crystal	symmetry	case	lab value	theory	remark	result
Sc3AlO6	Cm, #8	-1.6% uniaxial strain along [010]	-	rigid-ion Morse (force field)	-	cell volume per atom 11.3 Å³ per atom
OsSnO	Pmn2_1, #31	-1.2% biaxial strain in the (001) plane	-	DFT (PBEsol)	-	cell volume per atom 15.8 Å³ per atom
NbWTi2O8	Imm2, #44	-1% uniaxial strain along [010]	-	DFT (PBE)	-	cell volume per atom 11.2 Å³ per atom
Pb2SnTiO6	P4mm, #99	-3% uniaxial strain along [100]	-	GLLB-SC	-	computed minimum direct band gap 3.715 eV
titanium disulfide (TiS2)	P6_3mc, #186	-	-	DFT (LDA)	-	average DOS within approximately ±0.2 eV of the Fermi level 0.217 states/eV per atom
Ag	Fm-3m	-	Poisson's ratio = 0.364 (296 K, annealed, >99.9% purity), longitudinal speed of sound = 3600 m/s (typical value), transverse speed of sound = 1.6 km/s (0.99 fine), Debye temperature = 225 K (compiled low-temperature limit)	DFT (PBEsol)	-	Poisson's ratio (Voigt–Reuss–Hill average) 0.363; polycrystalline P-wave velocity 3.948 km/s; v_t (polycrystal) 1.828 km/s; Θ_D (elastic) 240.1 K
ordered ZrSe1.5S0.5	-	2D sheet, -1.5% biaxial strain in its plane	-	DFT (PBEsol)	-	mean nearest-neighbor separation 2.597 Å; z_max − z_min of the atomic positions 3.249 Å; shortest bond length from Zr to its first coordination sphere 2.530 Å; longest Zr bond length in the first coordination shell 2.680 Å
MnCoNi4Al4	P4mm, #99	-	-	DFT (PBEsol)	doubtful: it includes the strain energy of another functional's geometry	formation enthalpy -0.50 eV per atom
HfZr2SiO8	Amm2, #38	-	-	MACE-MPA-0 (machine-learned potential)	-	frequency of the lowest Γ-point optical mode (negative values denote imaginary frequencies) -60.43 cm^-1
PbBi2Te4	I-4m2, #119	at 3 GPa	-	DFT (PBE)	-	dilatation ΔV/V -7.241 %
BiAlO3	R-3c, #167	-	-	DFT (LDA)	-	computed band gap 2.52 eV
GaAl5As6	Pmm2, #25	+1.5% biaxial strain in the (001) plane	-	PET-OMat-S+D3(BJ) (machine-learned potential)	-	cell volume per atom 23.1 Å³ per atom
CuSnTeSe	R3m	-	-	DFT (PBE)	-	cell volume per atom 23.6 Å³ per atom
Mn6SiSnC2	P4/mmm, #123	+1.2% biaxial strain in the (001) plane	-	DFT (PBEsol)	-	cell volume per atom 11.0 Å³ per atom
KScHf2O6	Amm2, #38	-	-	DFT (PBEsol)	-	CBM effective mass 1.77 m0
ordered In0.5Al0.5N	P3m1, #156	+1% uniaxial strain along [0001], other dimensions held	In0.5Al0.5N (alloy, wurtzite, P63mc): optical gap = 2.56 eV (film, sputtered on sapphire, degenerate n-type 10^20-10^21 cm-3, Burstein-Moss shifted)	GW (G0W0@PBE)	-	computed band gap 1.78 eV
rubidium lead iodide (RbPbI3)	Cmcm, #63	-	-	hybrid DFT (HSE06)	-	computed minimum direct band gap 3.085 eV
BaCdBiF	P4/nmm	-2% uniaxial strain along [001]	-	DFT (PBE)	-	cell volume per atom 27.4 Å³ per atom
GeSiO4	P21	+1.6% uniaxial strain along [001], other dimensions held	-	RPBE+D3	doubtful	hole eff. mass (directional harmonic avg.) 2.717 m0
indium antimonide-I	-	+1% uniaxial strain along [001]	-	PBE+D3(BJ)	-	energy difference ΔE with respect to the unstrained lattice 0.356 meV atom⁻¹; uniaxial stress (tension positive) 0.349 GPa
zinc-blende GaN	F-43m	-	band gap = 3.28 eV (zincblende)	rev-vdW-DF2	-	computed band gap 1.55 eV
Mn3PtN	P-4m2, #115	-3.6% biaxial strain in the (001) plane	-	DFT (LDA)	-	average DOS within approximately ±0.4 eV of the Fermi level 0.999 states/eV per atom; largest on-site spin moment 2.206 μB
MnNi	P-6m2, #187	-	-	DFT (r2SCAN)	not the ground state; doubtful	frequency of the lowest Γ-point optical mode (negative values denote imaginary frequencies) 172.2 cm^-1
PdAuAg6	P4/mmm, #123	-	-	DFT (r2SCAN)	-	unit-cell parameter a 4.081 Å; lattice parameter c 8.158 Å; crystallographic density D_x 11.62 g/cm3; mean nearest-neighbor separation 2.868 Å; shortest bond length from Au to its first coordination sphere 2.885 Å; longest Au bond length in the first coordination shell 2.907 Å
CsCl-type ZrNi	-	-	-	DFT (PBEsol)	-	average DOS within approximately ±0.2 eV of the Fermi level 1.127 states/eV per atom; avg. Fermi velocity v_F 4.404 10⁵ m/s
RhPtO4	Cmmm	-	-	DFT (PBEsol)	-	average DOS within approximately ±0.2 eV of the Fermi level 0.653 states/eV per atom
ZrGe2SiO8	Immm, #71	-	-	DFT (LDA)	-	crystallographic density D_x 5.652 g/cm3; mean nearest-neighbor separation 1.850 Å; unit-cell parameter a 6.207 Å; b lattice parameter 6.368 Å; lattice parameter c 11.67 Å
Mn2OS	P-6m2, #187	at 10 GPa	-	DFT (PBE)	-	average DOS within approximately ±0.2 eV of the Fermi level 0.618 states/eV per atom; avg. Fermi velocity v_F 2.707 10⁵ m/s; degree of spin polarisation around E_F -58.24 %; largest on-site spin moment 2.185 μB
HfMoN2	P4/mmm, #123	on the lattice of TiMoN2	-	DFT (r2SCAN)	-	mean nearest-neighbor separation 2.139 Å; ⟨d_NN⟩ (Hf site, 6-fold coordination) 2.142 Å
wurtzite ZnO	P63mc	+1.5% uniaxial strain along [11-20], other dimensions held	-	PBE+D3	-	energy difference ΔE with respect to the unstrained lattice 1.757 meV atom⁻¹; uniaxial stress (tension positive) 2.949 GPa
Pt3PdGeSi3	Pm, #6	-	-	RPBE	-	average DOS within approximately ±0.2 eV of the Fermi level 0.265 states/eV per atom
PdNi	Fd-3m, #227	-	-	SevenNet-l3i5 (machine-learned potential)	-	bulk modulus K 160 GPa